DFT results

BCl3 in P63/m was studied in optB86b-vdW, where its calculated band gap equals 4.4 eV.
Within r2SCAN+rVV10, orthorhombic BeSiN2 in Pna21 is found to have a volume of 8 Å³/atom. Measurements on it find a volume of 8.36 Å³/atom (diffraction).
Cu4Fe5O9 in Pm, no. 6 was studied in r2SCAN+U, where its largest atomic moment equals 3.99 μB, its magnetisation equals 0.06 T and its lead of parallel spins over the best other order equals -25 meV per magnetic atom.
LiLa4RhO8 in Cmmm, no. 65 was studied in a test of r2SCAN's magnetic order (no splitting calculated), where its mean altermagnetic splitting in HSE06 equals 0.000 eV.
Within r2SCAN, La2CuSnO6 in P2_1/c, no. 14 is found to have a lead of the best altermagnetic order over the best other of 0.0 meV per magnetic atom, a mean altermagnetic splitting of 0.012 eV and a largest altermagnetic splitting of 0.06 eV.
bismuth manganite (BiMnO3) in Pnma, no. 62 was studied in r2SCAN+U, where its density equals 8.56 g/cm³. When BiMnO3 (perovskite) is measured, the density is 8.43 g/cm³ (from unit-cell volume).
Ba2CoFeO5 in Pma2, no. 28 was studied in r2SCAN, where its energy of formation equals -2.1 eV/atom.
Hg2CoPd3Se6 in P-3m1, no. 164 was studied in r2SCAN, where its net moment equals 0.0 μB/atom.
Within r2SCAN, EuPtSb in Pnma, no. 62 is found to have a shear modulus of 43 GPa and a Young's modulus of 112 GPa.
CsAuBr4 in C2/c was studied in r2SCAN+rVV10, where its volume equals 35 Å³/atom.
Within PBE, chromium antimonate (CrSbO4) in I4_1md, no. 109 is found to have a largest atomic moment of 2.30 μB, a magnetisation of 0.00 T, a size of the spin polarisation at Fermi level of 0.0 % and a lead of parallel spins over the best other order of -24 meV per magnetic atom.
ferric arsenate (FeAsO4) in I4_1md, no. 109 was studied in r2SCAN+rVV10, where its calculated band gap equals 0.4 eV.